Mg4SiGe (R-3m), +1.6% biaxial strain in the (0001) plane
functional: PET-MAD-S 1.6 (machine-learned potential)
remark: without LO-TO splitting
maximum zone-center phonon frequency (no LO-TO splitting): 297 cm^-1

tetragonal Ni2NH (P-4m2)
functional: LDA
remark: without LO-TO splitting
maximum zone-center phonon frequency (no LO-TO splitting): 1510 cm^-1

orthorhombic In2GaP3 (C2221)
functional: MACE-MPA-0 (machine-learned potential)
remark: without LO-TO splitting
maximum zone-center phonon frequency (no LO-TO splitting): 336 cm^-1

MoTe2, two-dimensional crystal, +4.8% uniaxial strain along the shortest lattice vector
functional: MACE-MPA-0 (machine-learned potential)
remark: without LO-TO splitting
maximum zone-center phonon frequency (no LO-TO splitting): 261 cm^-1

ZnGeN2 (R3m), at 2.5 GPa
functional: PET-OMat-S (machine-learned potential)
remark: without LO-TO splitting
maximum zone-center phonon frequency (no LO-TO splitting): 744 cm^-1
expt.: ZnGeN2 (Pna21) at ambient pressure: highest zone-centre phonon = 785.9 cm⁻¹ (single crystal, polarized micro-Raman)

orthorhombic ordered CuBr0.5I0.5 (Pmc21)
functional: GFN1-xTB (tight binding)
remark: without LO-TO splitting
maximum zone-center phonon frequency (no LO-TO splitting): 191 cm^-1

trigonal Ga2AlPAs2 (P3m1), -0.75% biaxial strain parallel to (11-20)
functional: PBEsol
remark: without LO-TO splitting
maximum zone-center phonon frequency (no LO-TO splitting): 418 cm^-1

tetragonal PdMg (P4/mmm)
functional: r2SCAN
remark: without LO-TO splitting
maximum zone-center phonon frequency (no LO-TO splitting): 253 cm^-1

MgSe (P63mc)
functional: MACE-MPA-0+D3(BJ) (machine-learned potential)
remark: without LO-TO splitting
maximum zone-center phonon frequency (no LO-TO splitting): 330 cm^-1

tetragonal YNbO4 (P-4m2)
functional: LDA
remark: without LO-TO splitting
maximum zone-center phonon frequency (no LO-TO splitting): 667 cm^-1
expt.: YNbO4 (M fergusonite (monoclinic), C2/c): highest zone-centre phonon = 815 cm⁻¹ (powder, Raman-active modes only, Raman spectroscopy)

trigonal InGaPSb (P3m1)
functional: PET-MAD-S 1.6 (machine-learned potential)
remark: without LO-TO splitting
maximum zone-center phonon frequency (no LO-TO splitting): 306 cm^-1

rhombohedral HgIn (R-3m), +2.4% biaxial strain parallel to (0001)
functional: PET-OMAD-S (machine-learned potential)
remark: without LO-TO splitting
maximum zone-center phonon frequency (no LO-TO splitting): 127 cm^-1

trigonal Tl2As2TiS6 (P-3)
functional: PBE
remark: without LO-TO splitting
maximum zone-center phonon frequency (no LO-TO splitting): 353 cm^-1

orthorhombic CsLuTi2O6 (Amm2)
functional: MACE-MPA-0 (machine-learned potential)
remark: without LO-TO splitting
maximum zone-center phonon frequency (no LO-TO splitting): 733 cm^-1

rhombohedral Al4C3, +3% biaxial strain parallel to (0001)
functional: PBE
remark: without LO-TO splitting
maximum zone-center phonon frequency (no LO-TO splitting): 851 cm^-1
expt.: unstrained Al4C3 (R-3m): highest zone-centre phonon = 864.4 cm⁻¹ (powder, Raman)

Si2N2O (Cmc21)
functional: LDA
remark: without LO-TO splitting
maximum zone-center phonon frequency (no LO-TO splitting): 1078 cm^-1

cubic Pt2ReGa (Fm-3m)
functional: SevenNet-0 (machine-learned potential)
remark: without LO-TO splitting
maximum zone-center phonon frequency (no LO-TO splitting): 81 cm^-1

hexagonal Na2AlBC2 (P-6m2), at p = 4 GPa
functional: PBEsol
remark: without LO-TO splitting
maximum zone-center phonon frequency (no LO-TO splitting): 997 cm^-1

ScPtCdAl (F-43m)
functional: PET-OMat-S (machine-learned potential)
remark: without LO-TO splitting
maximum zone-center phonon frequency (no LO-TO splitting): 263 cm^-1

CaF2-type CoSi2, +0.8% biaxial strain parallel to (110)
functional: GFN1-xTB (tight binding)
remark: without LO-TO splitting
maximum zone-center phonon frequency (no LO-TO splitting): 333 cm^-1

rhombohedral InGa2AlS6 (R3)
functional: MACE-MPA-0 (machine-learned potential)
remark: without LO-TO splitting
maximum zone-center phonon frequency (no LO-TO splitting): 333 cm^-1

orthorhombic ordered Si0.5Ge0.5 (Ama2), -1.6% [100] uniaxial strain
functional: GFN1-xTB (tight binding)
remark: without LO-TO splitting
maximum zone-center phonon frequency (no LO-TO splitting): 441 cm^-1
expt.: Si0.5Ge0.5 (diamond-type random alloy, Fd-3m): highest zone-centre phonon = 490 cm⁻¹ (film, 300 K, Raman scattering)

orthorhombic MgSi (Cmcm)
functional: r2SCAN
remark: without LO-TO splitting
maximum zone-center phonon frequency (no LO-TO splitting): 416 cm^-1

monoclinic ordered Cd0.75Zn0.25Se (P21)
functional: PET-OMAD-S+D3(BJ) (machine-learned potential)
remark: without LO-TO splitting
maximum zone-center phonon frequency (no LO-TO splitting): 222 cm^-1

SiO2 (P6322), -1.2% biaxial strain in the (0001) plane
functional: non-SCC DFTB (tight binding)
remark: without LO-TO splitting
maximum zone-center phonon frequency (no LO-TO splitting): 1242 cm^-1
expt.: unstrained SiO2 (rutile (stishovite), P42/mnm): highest zone-centre phonon = 967 cm⁻¹ (Raman scattering)

orthorhombic Na2CrO2 (Immm)
functional: SevenNet-l3i5 (machine-learned potential)
remark: without LO-TO splitting
maximum zone-center phonon frequency (no LO-TO splitting): 497 cm^-1

rhombohedral GaAlO3 (R3m), at the lattice parameters of InAlO3
functional: PBE
remark: without LO-TO splitting
maximum zone-center phonon frequency (no LO-TO splitting): 551 cm^-1

rhombohedral ordered AlP0.25As0.75 (R3m)
functional: PBEsol
remark: without LO-TO splitting
maximum zone-center phonon frequency (no LO-TO splitting): 431 cm^-1

trigonal BaSrMg4Bi4 (P-3m1)
functional: PET-MAD-S 1.6 (machine-learned potential)
remark: without LO-TO splitting
maximum zone-center phonon frequency (no LO-TO splitting): 243 cm^-1

monoclinic GaNbO4 (P21/c)
functional: MACE-MPA-0 (machine-learned potential)
remark: without LO-TO splitting
maximum zone-center phonon frequency (no LO-TO splitting): 724 cm^-1

wurtzite InSb, +3.6% biaxial strain in (11-20), no Poisson relaxation
functional: PBE
remark: without LO-TO splitting
maximum zone-center phonon frequency (no LO-TO splitting): 155 cm^-1
expt.: unstrained InSb (zinc blende, F-43m): highest zone-centre phonon = 180 cm⁻¹ (Raman spectroscopy)

tetragonal Fe6PtCo (P4/mmm)
functional: PET-OMat-S (machine-learned potential)
remark: without LO-TO splitting
maximum zone-center phonon frequency (no LO-TO splitting): 278 cm^-1